1. AlOCl, sheet, on the lattice of VOCl: DFT (PBEsol) IP 8.10 eV
2. rhombohedral Li2 Nb1 O6 Ta1 (R-3, no. 148), -1% uniaxial strain along [1-100]: DFT (PBEsol) strain energy 0.881 meV per atom, tension-positive uniaxial stress -2.236 GPa
3. cubic silver tantalate (AgTaO<sub>3</sub>) (Pm-3m, no. 221): DFT (r2SCAN) volume 12.4 Å3/atom; vs measured: AgTaO3 (R3c): volume = 12.10 Å³/atom (diffraction)
4. hexagonal Ca1 Cu1 P1 (P6<sub>3</sub>/mmc, no. 194), +1% biaxial strain in the (0001) plane, other dimensions held: vdW-DF-cx calculated band gap E<sub>g</sub> 0.00 eV; vs measured: Ca1 Cu1 P1 (hexagonal, planar Cu-P sheets, P63/mmc): optical gap = 2.5 eV (film, optical transmission and reflection)
5. cubic LAO, -1.5% biaxial strain in the (001) plane: DFT (PBE) calculated direct gap E<sub>g</sub>,dir 3.290 eV; vs measured: unstrained LaAlO3 (R-3c): band gap = 5.6 eV (single crystal, optical measurement)
6. tetragonal Hf1 Nb1 O4 (P-4m2, no. 115): DFT (PBE) DOS within ~0.2 eV of E<sub>F</sub> 0.659 states/eV per atom
7. tetragonal Au1 Co1 Zr4 (I422, no. 97), +3.6% shear strain between [100] and [001]: PET-MAD-S 1.6 (machine-learned potential) strain energy 2.953 meV per atom, shearing stress 1.345 GPa
8. hexagonal Co1 Fe1 (P-6m2, no. 187): WC (remark: doubtful: a missing or small moment may come from starting with too little spin, or none) DOS within ~0.2 eV of E<sub>F</sub> 1.714 states/eV per atom, mean Fermi velocity ⟨v<sub>F</sub>⟩ 2.585 10⁵ m/s
9. monoclinic Ni1 Pt1 Si4 Ti2 (Pm, no. 6): PET-OMat-S (machine-learned potential) volume 14.9 Å3/atom
10. WMoSe4 (P-6m2), -0.8% biaxial strain in the (0001) plane: GFN1-xTB (tight binding) (remark: doubtful: it relaxed to a cell whose proportions differ from the given one's by over 8%; without LO-TO splitting) highest Γ-point phonon frequency 308 cm⁻¹
11. monoclinic S2 Se1 Sn3 (C2/m, no. 12), -1% uniaxial strain along [001]: rev-vdW-DF2 longest Se–X distance (X = first-shell neighbor) 3.013 Å, avg. transverse strain ε<sub>T</sub> 0.307 %
12. Cd2SeTe (P3m1): bond-order (force field) (remark: without LO-TO splitting) highest Γ-point phonon frequency 215 cm⁻¹
13. CuAu-ordered GaAlAs2 (P-4m2), +2% uniaxial strain along [001]: DFT-LDA (remark: doubtful) average ε<sub>∞</sub> 11.62
14. 19H-SiC (P3m1), +2.25% biaxial strain in the (11-20) plane: CHGNet 0.3.0+D3(BJ) (machine-learned potential) volume 10.5 Å3/atom; vs measured: unstrained SiC (P3m1): volume = 10.34 Å³/atom (diffraction)
15. rhombohedral Fe1 Na1 O6 Sc2 (R-3, no. 148): SevenNet-l3i5 (machine-learned potential) polycrystalline shear modulus in the Voigt-Reuss-Hill approximation 34.48 GPa, Young's modulus E in the Hill approximation 88.11 GPa, C<sub>11</sub> 144.4 GPa, C<sub>12</sub> 63.88 GPa, C<sub>13</sub> 16.12 GPa, C<sub>33</sub> 125.2 GPa
16. cubic manganese dioxide (MnO<sub>2</sub>) (Pa-3, no. 205), no spin: DFT (PBE) (remark: doubtful) DOS within ~0.4 eV of E<sub>F</sub> 1.132 states/eV per atom
17. rutile-type cobalt fluoride, -0.8% biaxial strain in the (001) plane: HSE03 net magnetization 1.00 μB per atom
18. LaZn (Pm-3m): DFT (PBEsol) DOS within ~0.2 eV of E<sub>F</sub> 1.009 states/eV per atom, mean Fermi velocity ⟨v<sub>F</sub>⟩ 4.270 10⁵ m/s, polycrystalline shear modulus in the Voigt-Reuss-Hill approximation 26.86 GPa, Young's modulus E in the Hill approximation 68.99 GPa, C<sub>11</sub> 73.63 GPa, C<sub>12</sub> 43.11 GPa
19. hexagonal Al2 S1 Se1 (P-6m2, no. 187): PET-OMat-S+D3(BJ) (machine-learned potential) bulk elastic modulus 32 GPa
20. Cu2 P1 Sb1 Se6, ultrathin sheet: DFT (PBEsol) mean nearest-neighbour distance 2.400 Å, thickness excluding van der Waals radii 3.475 Å, unit-cell parameter a 6.241 Å, mean bond length between the Cu site and its 6 nearest neighbours 2.512 Å
21. orthorhombic tin(II) telluride (SnTe) (Cmcm, no. 63): DFT (PBE) (remark: doubtful) DOS within ~0.2 eV of E<sub>F</sub> 0.029 states/eV per atom
22. monoclinic Mo3 S1 Te7 W1 (Pm, no. 6), +6.75% shear strain between [010] and [001]: optB88-vdW DOS within ~0.4 eV of E<sub>F</sub> 0.343 states/eV per atom, strain energy 5.515 meV per atom, shearing stress 0.872 GPa
23. tetragonal strontium hafnate, +4.5% biaxial strain in the (001) plane, other dimensions held: DFT (PBE) mean in-plane stress (negative in compression) 12.60 GPa
24. orthorhombic Cs2 Pt3 S2 Se2 (Fmm2, no. 42): DFT (PBEsol) (remark: doubtful) electron effective mass 0.97 m₀